Experimentally, bulk Ta (Im-3m) has a band gap of 0 eV (a metal, no gap).
Task: estimate the PBE result for body-centered cubic Ta (110) (14.1 Å film).
Answer: computed band gap 0.00 eV

Q: What does PBE give for V_Ta^0 (3-fold site) in Ta2NbN3 (space group P-6) (36-atom cell)?
A: The density of states within about 0.4 eV of the Fermi level is 0.222 states/eV per atom.

Task: estimate the r2SCAN result for the (11-20) surface of TiHfCN (space group R3m) (6.3 Å film) (remark: doubtful).
Answer: density of states within about 0.2 eV of the Fermi level 0.395 states/eV per atom

Task: estimate the PBE+D4 result for Cl_i^0 in demicheleite-(Cl) (BiSCl) (space group Pnma) (24-atom cell, from the pure elements) (remark: doubtful: it includes the strain energy of another functional's geometry).
Answer: defect formation energy 1.51 eV